Y2IrGe6 (space group Cmce, No. 64) by r²SCAN => shear modulus 64 GPa, E-modulus 159 GPa
VSbI2 (space group P-3m1) by HSE => calculated VBM–CBM gap 1.8 eV
KNi10Ge5 (space group P4/m, No. 83) by r²SCAN (remark: the magnetic order is undecided) => highest magnetic moment on any atom 0.11 μ_B, magnetisation μ0M 0.03 T, magnitude of the spin polarisation P at the Fermi energy 57 %, energetic preference for ferromagnetism over the lowest-lying alternative ordering 2 meV per magnetic atom
Mg3Hf5O13 (space group P1, No. 1) by r²SCAN => bulk modulus K 159 GPa
SnWO4 (tin tungstate) (space group P21/c, No. 14), substitutional N impurity at the O site by the study of a defect (r²SCAN+rVV10, against HSE06's band edges) => defect formation energy at mid-gap under the most favorable growth conditions 1.41 eV
CaSn2Sb2 (space group R-3m, No. 166) by r²SCAN => formation energy from the elements -0.5 eV atom⁻¹
ScGaO3 (space group C2/m, No. 12), (1 0 0) slab by the study of adsorption in HSE06+D4 (starting from r²SCAN's structures) => energy change on fluorine adsorption using the HSE06 hybrid functional with Grimme's D4 dispersion 2.26 eV
Sc2AgZn (space group Fm-3m, No. 225) by r²SCAN => formation energy from the elements -0.3 eV atom⁻¹
HgS (mercury sulfide) (space group I4132, No. 214) by r²SCAN+rVV10 => formation energy from the elements -0.1 eV atom⁻¹ [lab value: HgS (phase not stated): formation enthalpy -58.2 kJ/mol (298 K)]
TaAg3Po4 (space group P-43m, No. 215) by HSE => calculated minimum direct band gap 2.02 eV, calculated fundamental gap including spin–orbit effects 1.21 eV
Pr4Ru3Rh12Hg9B8 (space group Cmmm, No. 65) by r²SCAN (remark: 4f moments left out) => net magnetic moment μ 0.0 μ_B/atom
ordered Ta0.5Nb0.5O2 (space group C2/m, No. 12) by the study of doping limits (r²SCAN, against HSE06's band edges) => E_CBM − E_pin for n-type doping 0.06 eV
Zr2N3H2 (space group R-3m, No. 166), (0001) slab by r²SCAN+D4 => E_surf 0.2 J/m²
Li3La4ZnSbO4Te3 (space group Cm, No. 8) by HSE => calculated VBM–CBM gap 2.2 eV
Zr2Fe3Ni (space group Pmma, No. 51) by r²SCAN => volume 15 Å^3/atom
Y2AsN (space group Pnma, No. 62) by r²SCAN => calculated VBM–CBM gap 0.4 eV
Na26Li2Mg24RhBi25 (space group P2) by r²SCAN => density ρ 4.88 g/cm^3, E_compound − E_competing phases 43 meV atom⁻¹, cohesive energy 2.22 eV atom⁻¹, electronic DOS g(EF) 0.17 per eV per atom
Bi6TiF22 (space group P-1, No. 2) by r²SCAN => bulk modulus K 40 GPa
GaAl2N3 (space group Imm2, No. 44) by HSE => calculated minimum direct band gap 4.59 eV [lab value: GaAl2N3 (alloy, P63mc): band gap 4.87 eV (film, optical transmittance and reflectance)]
GdCuCd7Zn7Te8Se8 (space group Cm, No. 8) by r²SCAN+rVV10 => density ρ 5.76 g/cm^3, E_compound − E_competing phases 70 meV atom⁻¹, cohesive energy 2.91 eV atom⁻¹
MgZrS3 (space group C2/m) by r²SCAN+rVV10 => net magnetic moment μ 0.0 μ_B/atom
NaCuTe (space group I41md, No. 109), (1 1 0) slab by the study of adsorption in HSE06+D4 (starting from r²SCAN's structures) => HSE06-D4 adsorption energy of CO -0.70 eV
MgCuGa2 (space group Cmcm, No. 63), (1 3 1) slab by r²SCAN => work function 4.2 eV
CsSc21B24Sb6N6 (space group P-62m, No. 189) by r²SCAN => density ρ 4.41 g/cm^3, cohesive energy 5.86 eV atom⁻¹, electronic DOS g(EF) 0.232 per eV per atom